[PET-OMat-S (machine-learned potential)] fluorite-type Al2Cu (Fm-3m), +1.5% biaxial strain in the (001) plane: cell volume per atom = 16.3 Å³/atom [lab value: unstrained Al2Cu (I4/mcm): volume 14.96 Å³/atom (diffraction)]
[PET-MAD-S 1.6 (machine-learned potential)] rock-salt TiC, 4 GPa: cell volume per atom = 10.1 Å³/atom [lab value: TiC (Fm-3m) at ambient pressure: volume 10.13 Å³/atom (diffraction)]
[PET-OMAD-S+D3(BJ) (machine-learned potential)] orthorhombic MgSiO3 (No. 60), biaxial ε∥ = -2.4%, (001) plane: cell volume per atom = 10.2 Å³/atom [lab value: unstrained MgSiO3 (Pbcn): volume 10.75 Å³/atom (diffraction)]
[DFT-r2SCAN] ilmenite-type SnMnO3: cell volume per atom = 12.1 Å³/atom [lab value: volume 12.02 Å³/atom (diffraction)]
[DFT-PBE] tetragonal KO4Br (No. 88): cell volume per atom = 17.8 Å³/atom [lab value: KO4Br (Pnma): volume 16.50 Å³/atom (diffraction)]
[DFT (LDA)] hexagonal MoP, biaxial ε∥ = -1.5%, (0001) plane: cell volume per atom = 13.6 Å³/atom [lab value: unstrained MoP (P-6m2): volume 14.35 Å³/atom (diffraction)]
[SevenNet-0 (machine-learned potential)] cubic Ga2Au (No. 225): cell volume per atom = 20.0 Å³/atom [lab value: volume 18.57 Å³/atom (diffraction)]
[MACE-MPA-0 (machine-learned potential)] cubic NbHfSrPbO6 (No. 216), biaxial ε∥ = -0.5%, (001) plane: cell volume per atom = 14.0 Å³/atom
[PET-OMat-S (machine-learned potential)] tetragonal Ga3Ni9C (No. 123): cell volume per atom = 11.2 Å³/atom
[DFT-PBE] Mg2AsI (R3m): cell volume per atom = 33.1 Å³/atom
[DFT-PBEsol] FeNiHf2O6 (R3), +4.5% biaxial strain in the (0001) plane: cell volume per atom = 11.7 Å³/atom
[MACE-MPA-0 (machine-learned potential)] rhombohedral HgB2ZrO6 (No. 148): cell volume per atom = 11.9 Å³/atom
[PET-OMat-S+D3(BJ) (machine-learned potential)] cubic ZnCaCs2Br6 (No. 225): cell volume per atom = 33.0 Å³/atom
[DFT-r2SCAN] diopside (MgCaSi2O6): cell volume per atom = 11.0 Å³/atom [lab value: volume 10.98 Å³/atom (diffraction)]
[DFT-PBEsol] rhombohedral CoIr (No. 166), biaxial ε∥ = -1.6%, (11-20) plane: cell volume per atom = 12.2 Å³/atom
[DFT-r2SCAN] rhombohedral VNbK6Se8 (No. 146): cell volume per atom = 32.0 Å³/atom
[DFT-PBE] cubic MnFe5O8 (No. 216): cell volume per atom = 10.7 Å³/atom
[PET-MAD-S 1.6 (machine-learned potential)] trigonal AlGa4BN6 (No. 156): cell volume per atom = 10.3 Å³/atom
[PBE+D3] B2 AgMg (No. 221), 4 GPa: cell volume per atom = 17.5 Å³/atom [lab value: AgMg (Pm-3m) at ambient pressure: volume 16.85 Å³/atom (diffraction)]
[DFT-PBEsol] GeSiO4 (P312): cell volume per atom = 16.6 Å³/atom
[DFT-PBE] hexagonal SnCuNi2 (No. 187): cell volume per atom = 15.6 Å³/atom [lab value: SnCuNi2 (Fm-3m): volume 13.05 Å³/atom (diffraction)]
[MACE-MPA-0 (machine-learned potential)] tetragonal NbN (No. 109): cell volume per atom = 11.0 Å³/atom [lab value: NbN (Fm-3m): volume 10.47 Å³/atom (diffraction)]
[PET-MAD-S 1.6 (machine-learned potential)] tetragonal ZnCdMg2S4 (No. 121): cell volume per atom = 22.4 Å³/atom
[MACE-MPA-0 (machine-learned potential)] monoclinic IrTaO4 (No. 14), 15 GPa: cell volume per atom = 10.1 Å³/atom
[PET-OMat-S (machine-learned potential)] Cr3Te4 (C2/m), -2% biaxial strain in the (010) plane: cell volume per atom = 24.2 Å³/atom
[RPBE] tetragonal GaIn2Lu (No. 123), +0.8% axial strain in the [100] direction: cell volume per atom = 23.7 Å³/atom
[DFT-PBE] Ti4CoNi3Si4 (Pm), +2% biaxial strain in the (001) plane: cell volume per atom = 13.5 Å³/atom
[PET-MAD-S 1.6 (machine-learned potential)] hexagonal Co2Ge (No. 194), 10 GPa: cell volume per atom = 10.6 Å³/atom
[GFN1-xTB (tight binding)] SnSi7C8 (Cm): cell volume per atom = 11.5 Å³/atom
[DFT-PBE] monoclinic SiO2 (No. 5), 10 GPa: cell volume per atom = 13.5 Å³/atom [lab value: SiO2 (P3221) at ambient pressure: volume 12.55 Å³/atom (diffraction)]
[DFT-PBEsol] Sn2BiNbO6 (Pmm2): cell volume per atom = 16.3 Å³/atom
[GFN1-xTB (tight binding)] SiC (R3m) (remark: doubtful: it relaxed to a cell whose proportions differ from the given one's by over 8%): cell volume per atom = 12.1 Å³/atom [lab value: SiC (P3m1): volume 10.34 Å³/atom (diffraction)]